Volume: calculated and measured

### Ag2Zr(SeO3)2F2 (Cmce)
| source | value | notes |
|---|---|---|
| r2SCAN meta-GGA | 14.08 Å³/atom | calculated |
| HSE06 hybrid DFT | 14.59 Å³/atom | calculated |
| experiment | 13.97 Å³/atom | 293 K, diffraction |

### C10H11NTe (P-1)
| source | value | notes |
|---|---|---|
| r2SCAN+D3(BJ) | 10.42 Å³/atom | calculated |
| rVV10 | 10.42 Å³/atom | calculated |
| r2SCAN+rVV10 | 10.38 Å³/atom | calculated |
| r2SCAN+D4+SOC | 10.54 Å³/atom | calculated |
| experiment | 11.24 Å³/atom | 294 K, diffraction |

### La3GaOS5 (Pnma)
| source | value | notes |
|---|---|---|
| HSEsol | 21.18 Å³/atom | calculated |
| r2SCAN meta-GGA | 22.01 Å³/atom | calculated |
| experiment | 21.67 Å³/atom | diffraction |

### Cr23C6-type Fe23B6 (Fm-3m)
| source | value | notes |
|---|---|---|
| r2SCAN meta-GGA | 10.46 Å³/atom | calculated |
| experiment | 10.74 Å³/atom | diffraction |

### KAlF4 (P4/mbm)
| source | value | notes |
|---|---|---|
| GGA-PBEsol | 13.11 Å³/atom | calculated |
| r2SCAN meta-GGA | 12.97 Å³/atom | calculated |
| r2SCAN+rVV10 | 12.74 Å³/atom | calculated |
| DFT-LDA | 12.31 Å³/atom | calculated |
| PET-MAD-S 1.6 (machine-learned potential) | 12.97 Å³/atom | calculated |
| PET-OMat-S+D3(BJ) (machine-learned potential) | 13.37 Å³/atom | calculated |
| experiment | 13.04 Å³/atom | diffraction |
| experiment | 13.06 Å³/atom | diffraction |

### C6H12O14P2Zn (P-1)
| source | value | notes |
|---|---|---|
| r2SCAN+rVV10 | 8.99 Å³/atom | calculated |
| experiment | 9.52 Å³/atom | diffraction |

### CsB7O10(OH)2 (C2/c)
| source | value | notes |
|---|---|---|
| r2SCAN meta-GGA | 11.76 Å³/atom | calculated |
| experiment | 11.70 Å³/atom | 296 K, diffraction |

### Na15Sn4 (I-43d)
| source | value | notes |
|---|---|---|
| r2SCAN meta-GGA | 29.35 Å³/atom | calculated |
| experiment | 29.85 Å³/atom | diffraction |

### Y2Mo3O12 (Pba2)
| source | value | notes |
|---|---|---|
| r2SCANh | 16.56 Å³/atom | calculated |
| r2SCAN meta-GGA | 16.65 Å³/atom | calculated |
| HSE06 hybrid DFT | 16.86 Å³/atom | calculated |
| r2SCAN+U | 16.66 Å³/atom | calculated |
| experiment | 16.54 Å³/atom | 293 K, diffraction |

### C8H8Br2CoN2S2 (C2/c)
| source | value | notes |
|---|---|---|
| r2SCAN+rVV10 | 12.88 Å³/atom | calculated |
| experiment | 13.54 Å³/atom | 293 K, diffraction |

### C8H8Cu2N8 (P21/c)
| source | value | notes |
|---|---|---|
| r2SCAN+rVV10 | 10.75 Å³/atom | calculated |
| experiment | 11.31 Å³/atom | 203 K, diffraction |

### Hg2TeO5 (Pna21)
| source | value | notes |
|---|---|---|
| r2SCAN+rVV10 | 13.37 Å³/atom | calculated |
| r2SCAN meta-GGA | 13.65 Å³/atom | calculated |
| experiment | 13.42 Å³/atom | diffraction |

### Rb2SnCl6 (Fm-3m)
| source | value | notes |
|---|---|---|
| DFT-LDA | 25.73 Å³/atom | calculated |
| r2SCAN+rVV10 | 27.91 Å³/atom | calculated |
| MACE-MPA-0+D3(BJ) (machine-learned potential) | 28.69 Å³/atom | calculated |
| experiment | 28.94 Å³/atom | diffraction |

### NbTe4 (P4/mcc)
| source | value | notes |
|---|---|---|
| BEEF-vdW | 30.74 Å³/atom | calculated |
| GGA-PBE | 30.38 Å³/atom | calculated |
| DFT-LDA | 27.66 Å³/atom | calculated |
| HISS+SOC | 29.23 Å³/atom | calculated |
| GGA-PBEsol | 28.56 Å³/atom | calculated |
| r2SCAN meta-GGA | 30.22 Å³/atom | calculated |
| optB86b-vdW | 29.31 Å³/atom | calculated |
| HSE06 hybrid DFT | 29.41 Å³/atom | calculated |
| experiment | 28.88 Å³/atom | diffraction |
| experiment | 27.67 Å³/atom | diffraction |

### holmium gallium garnet (Ho3Ga5O12)
| source | value | notes |
|---|---|---|
| r2SCAN meta-GGA | 11.44 Å³/atom | calculated |
| experiment | 11.60 Å³/atom | 300 K, diffraction |

### Ba7MnFe6F34 (C2/m)
| source | value | notes |
|---|---|---|
| r2SCAN+U | 15.29 Å³/atom | calculated |
| experiment | 15.23 Å³/atom | diffraction |